3R-WS₂, ε_[0001] = +1%, uniaxial by PBE+D3(BJ) => volume 17.5 Å³ per atom [measured: unstrained WS2 (R3m): volume 17.74 Å³/atom (diffraction)]